First-principles data

Crystal; Symmetry; Case; Functional; Remark; CBM depth below vacuum [eV]; measured
alpha-Al2O3; R-3c; (0001) surface, 6.6 Å film; HSE06@PBE; -; 1.6; Al2O3 (amorphous): electron affinity 3 eV
hexagonal zinc telluride (112̄0); P6₃mc, no. 186; thickness t = 4.4 Å; DFT-PBE; -; 3.0; ZnTe (cubic, F-43m): electron affinity 3.5 eV
BiSbSe₃; -; nanosheet; DFT-HSE06; -; 4.9; -
wurtzite aluminium antimonide (112̄0); -; thickness t = 8.7 Å; DFT-PBEsol; -; 3.9; AlSb (zincblende, F-43m): electron affinity 3.65 eV
tetragonal tin difluoride (001); P4₁2₁2, no. 92; thickness t = 6.4 Å; RPBE; -; 2.6; -
PtPdS₂; -; film, in (100) orientation,, t_film ≈ 9 Å, surface ∥ parent {101}_tet; HSE06@PBE; -; 5.2; -
rhombohedral SnSb₂S₂Te₂; R3m, no. 160; nanosheet, 2 monolayers; optB88-vdW; doubtful; 3.4; -
cubic cadmium(II) telluride (110); -; thickness t = 9.1 Å; DFT-PBEsol; -; 3.9; CdTe (F-43m): electron affinity 4.28 eV
rhombohedral germanium(II) selenide (112̄0); -; thickness t = 3.9 Å; DFT-PBE; -; 3.8; GeSe (Pnma): electron affinity 4.27 eV (ionisation energy less the band gap)
rhombohedral Sb₂SeTe₂; R3m, no. 160; nanosheet, 3 monolayers; r²SCAN+D4; doubtful; 5.2; -
rhombohedral Bi₂Te₂Se; R3̄m, no. 166; nanosheet, 3 monolayers; PBE+D3; -; 4.7; -
trigonal trimagnesium diphosphide (112̄0); P3̄m1, no. 164; thickness t = 10.3 Å; HSE06@PBE; -; 3.3; -
orthorhombic Ga₂AlP₃ (100); Cmc2₁, no. 36; thickness t = 17.5 Å; DFT-PBE; -; 3.8; -
rhombohedral ordered InP₀.₅Sb₀.₅ (112̄0); R3m, no. 160; thickness t = 6.6 Å; DFT-PBE; -; 4.5; -
gallium(III) antimonide-I (110); -; thickness t = 6.6 Å; DFT (LDA); -; 4.8; electron affinity 4.06 eV (single crystal, (110) face, photoelectric threshold minus gap)
monoclinic NbTaO₅ (010); Cm, no. 8; thickness t = 5.8 Å; DFT-r2SCAN; -; 3.7; -
tetragonal germanium(IV) selenide (110); I4̄2d, no. 122; thickness t = 10.7 Å; DFT-HSE06; -; 4.5; -
InAlPAs; P3m1; (11-20) surface, 10.3 Å film; HSE06@PBE; -; 3.7; -
CuPt-ordered AlGaAs2; R3m; (11-20) surface, 12.2 Å film; revPBE+D3(BJ); -; 4.0; -
cubic rubidium bromide (110); Pm3̄m, no. 221; thickness t = 5.6 Å; RPBE; -; 1.4; -
monoclinic Ta₂GaBiSe₈; P2, no. 3; nanosheet, 2 monolayers; optB88-vdW; -; 5.1; -
ordered InBr₀.₂₅Cl₀.₇₅; -; nanosheet; DFT-PBE; doubtful; 2.5; -
zinc blende Si₀.₅Sn₀.₅ (110); -; film thickness: 10.7 Å, termination: H; DFT-PBE; -; 3.6; -
Sn2GeSi; R3m; (11-20) surface, 4.3 Å film, hydrogen-capped; RPBE; -; 3.2; -